DFT results

| crystal | space group | system | experimental value | method | remark | result |
|---|---|---|---|---|---|---|
| C12H12S4 | P21/c | P = 6 GPa | - | rVV10 | doubtful: the cell isn't fully relaxed | mh* (harmonic average over directions) 0.619 m_e |
| SrCaS2O8 | R-3 | - | - | LAK | - | calculated smallest direct gap 6.846 eV |
| PdAg2Te | Cmcm | - | - | DFT (PBEsol) | - | formation energy per atom -0.06 eV/atom |
| orthorhombic inverse perovskite Ca3SiO | Pnma | P = 1.5 GPa | Ca3SiO (Pnma) at ambient pressure: band gap = 0.87 eV (powder, diffuse reflectance) | HSE06 hybrid DFT | - | calculated band gap 0.60 eV |
| Pb2MgSi2O7 | P-421m | on the lattice of Ca2MgSi2O7 | - | DD-r2SCANH | - | calculated band gap 4.73 eV |
| Hf5MoIr4 | P4/mmm | - | - | r2SCAN meta-GGA | - | V/N 17.5 Å3/atom |
| Sr2RuZnO6 | I4/m | - | - | r2SCAN+D3(BJ)-ATM | - | V/N 12.1 Å3/atom |
| CrPt2Cd | P4/mmm | - | - | PET-OMat-S (machine-learned potential) | - | V/N 15.5 Å3/atom |
| AgPbSeBr | P4/nmm | - | - | HISS | - | calculated band gap 0.00 eV |
| VHf2TaSi4 | Pmmm | - | - | PET-MAD-S 1.6 (machine-learned potential) | - | V/N 15.9 Å3/atom |
| PbGe2Cl6 | C2/m | under uniaxial strain of -3% in the [100] direction, other dimensions fixed | - | PBE0 | - | calculated band gap 4.43 eV |
| C13H17F2N5O2Pt | P-1 | - | - | r2SCAN+D3(BJ) | - | formation energy per atom -0.29 eV/atom |
| Y3Sc3Al2N8 | R3m | - | - | HSE06 hybrid DFT | - | cell length a 3.220 Å; lattice parameter c 62.61 Å; crystallographic density Dx 5.031 g/cm³; mean nearest-neighbour distance 2.250 Å |
| ordered Cs0.5Rb0.5Te0.5Se0.5 | P3m1 | - | - | HSE06 hybrid DFT | - | calculated band gap 1.59 eV |
| C7H8S | P21 | - | - | r2SCAN+rVV10 | - | electron effective mass 1.32 m_e |
| CuBiW2O8 | P1 | P = 10 GPa | CuBiW2O8 (P1) at ambient pressure: volume = 13.12 Å³/atom (diffraction) | DFT (PBEsol) | - | V/N 11.3 Å3/atom |
| C4H3F2N | Pbca | P = 3 GPa | C4H3F2N (Pbca) at ambient pressure: volume = 10.40 Å³/atom (120 K, diffraction) | rVV10 | - | V/N 8.8 Å3/atom |
| Co3Si | P63/mmc | +2% uniaxial strain along [0001] | - | GFN1-xTB (tight binding) | - | V/N 10.6 Å3/atom |
| MoRh6Ga | P4/mmm | uniaxial strain ∥ [100]: +1.2% | - | SevenNet-0 (machine-learned potential) | - | V/N 14.5 Å3/atom |
| InTaNi2 | P4/mmm | same cell size and shape as AlTaNi2 | - | PET-OMat-S (machine-learned potential) | - | second-order elastic constant C44 143.6 GPa; ν (Hill average) 0.385 |
| Ba5AuZn4 | P4/mmm | +0.75% uniaxial strain along [100] | - | r2SCAN meta-GGA | - | DOS within ~0.2 eV of EF 0.867 states/eV per atom; energy difference ΔE with respect to the unstrained lattice 0.287 meV/atom; longitudinal stress in uniaxial tension (+) or compression (−) 0.273 GPa |
| IrSeF | P3m1 | same cell size and shape as IrSF | - | r2SCAN+rVV10 | - | calculated band gap 1.39 eV |
| WRuCoSi3 | Pmm2 | - | - | PET-OMat-S (machine-learned potential) | - | B0 184 GPa |
| SbSeI | P63mc | - | SbSeI (Pnma): volume = 31.15 Å³/atom (diffraction) | HSE06+D3 | - | V/N 33.1 Å3/atom |
| Co2Pd3Ni2 | R3m | - | - | EAM (force field) | - | second-order elastic constant C44 53.35 GPa; ν (Hill average) 0.345; polycrystalline longitudinal elastic wave velocity vl 4.926 km/s; transverse elastic wave velocity in the polycrystal 2.396 km/s; θD from elastic constants 341.8 K |
| Cu7Ag | P-6m2 | +1.5% (10-10) biaxial strain, out-of-plane dimension fixed | - | PBEsol+D3 | - | DOS within ~0.2 eV of EF 0.331 states/eV per atom |
| hexagonal La2O3 | P-3m1 | -2% biaxial strain in the (11-20) plane | unstrained La2O3 (Ia-3): volume = 18.62 Å³/atom (diffraction) | DFT-LDA | - | V/N 15.5 Å3/atom |
| MgHg5S2Te4 | P3m1 | - | - | r2SCAN meta-GGA | - | lowest zone-center optical phonon frequency (negative if imaginary) 12.98 cm⁻¹ |
| FeAu9Cu2 | P4/mmm | same cell size and shape as FePt9Cu2 | - | DFT (PBEsol) | - | DOS within ~0.4 eV of EF 0.532 states/eV per atom; spin polarization P close to the Fermi level -56.05 %; maximum atom-resolved spin moment 2.873 Bohr magnetons |
| Fe3Pt2PdNi6 | Pmm2 | at 2.5 GPa | - | DFT (PBEsol) | - | magnetic moment 1.14 μB/atom |
| ordered Mg0.5Zn0.5Co2S4 | F-43m | -3% (111) biaxial strain | - | r2SCAN meta-GGA | - | energy difference ΔE with respect to the unstrained lattice 21.40 meV/atom; mean in-plane normal stress in the tension-positive convention -7.130 GPa |
| ordered In0.2Ga0.8P0.2As0.8 | R3m | P = 4 GPa | - | HSE06 hybrid DFT | - | relative volume change -4.846 % |